DFT results

PBEsol run on CuPbAsO4 (P-1), -1.5% biaxial strain in the (001) plane finished: V/N = 14.8 Å³ per atom
PBEsol run on NaLi5H4At2 (C222) finished: V/N = 15.5 Å³ per atom
PBEsol run on ordered TiSi0.5Ge0.5 (Cmmm) finished: V/N = 14.8 Å³ per atom
r2SCAN run on Ca6Se5 (C2/m) finished: V/N = 28.0 Å³ per atom
r²SCAN+D3(BJ)-ATM run on tetragonal barium peroxide, +1.5% uniaxial strain along [001] finished: V/N = 16.6 Å³ per atom; vs measured: unstrained BaO2 (I4/mmm): volume 16.52 Å³/atom (diffraction)
optB88-vdW run on RhNiAl2 (Cm) finished: V/N = 13.4 Å³ per atom
GFN1-xTB (tight binding) run on ordered WS1.25Se0.75 (P3m1) (remark: doubtful: it relaxed to a cell whose proportions differ from the given one's by over 8%) finished: V/N = 17.6 Å³ per atom
PET-MAD-S 1.6 (machine-learned potential) run on MoRhCu2 (P4/mmm) finished: V/N = 13.4 Å³ per atom
HISS run on TaNbC (Cm) finished: V/N = 13.7 Å³ per atom
r2SCAN run on Ca3ZnAg2 (P4/mmm) finished: V/N = 24.9 Å³ per atom
LDA run on NbW (Fd-3m) finished: V/N = 16.0 Å³ per atom
r2SCAN run on CsKRb2Mg4P4 (I4mm) finished: V/N = 27.1 Å³ per atom
TPSS run on Zr4B2TeSe (P-6m2) finished: V/N = 18.3 Å³ per atom
r2SCAN run on Rh2Al3 (I4/mmm) finished: V/N = 13.7 Å³ per atom
r2SCAN run on Co2AgGa2 (P-3m1) finished: V/N = 14.9 Å³ per atom
SG4 run on SrAs2O6 (P-31m) finished: V/N = 12.6 Å³ per atom
r2SCAN run on KRhS2 (P-3m1) finished: V/N = 20.2 Å³ per atom
HSE06+D3(BJ) run on HfSnPtSe6 (R3) finished: V/N = 23.2 Å³ per atom
PET-MAD-S 1.6 (machine-learned potential) run on GeSi6C (P3m1), +0.5% biaxial strain in the (0001) plane finished: V/N = 18.1 Å³ per atom
PBEsol run on TaMo5 (P-3m1) finished: V/N = 15.7 Å³ per atom
r²SCAN+D3(BJ)-ATM run on Zn2HgO3 (R-3m) finished: V/N = 11.9 Å³ per atom
GFN1-xTB (tight binding) run on Ga7As5Sb2 (I-4m2) finished: V/N = 25.5 Å³ per atom
SCAN+rVV10 run on lithium aluminum telluride (P-3m1) finished: V/N = 23.9 Å³ per atom
GFN1-xTB (tight binding) run on Ge4Si3C (Pm), -3.6% biaxial strain in the (100) plane (remark: doubtful: it relaxed to a cell whose proportions differ from the given one's by over 8%) finished: V/N = 19.7 Å³ per atom
r²SCAN+D3(BJ)-ATM run on magnesium metastannate (Pnma) finished: V/N = 10.9 Å³ per atom
SCAN+rVV10 run on VRu2Mg (Fm-3m), at 10 GPa finished: V/N = 13.0 Å³ per atom
PET-OMat-S+D3(BJ) (machine-learned potential) run on ZnHg3S3Te (Pmn2_1) finished: V/N = 26.2 Å³ per atom
HISS run on ordered Mg0.8Zn0.2Se (R3m), at 6 GPa finished: V/N = 23.2 Å³ per atom
r2SCAN run on Sn7Ge6PbSi2 (Pm) finished: V/N = 28.7 Å³ per atom
N12 run on Sc4SbTe4 (C2/m), -2% uniaxial strain along [001] finished: V/N = 25.8 Å³ per atom
LAK run on CaIr2SiGe (I4mm) finished: V/N = 17.6 Å³ per atom
SCAN run on Be3N2 (P63/mmc) finished: V/N = 6.8 Å³ per atom; vs measured: Be3N2 (Ia-3): volume 6.75 Å³/atom (diffraction)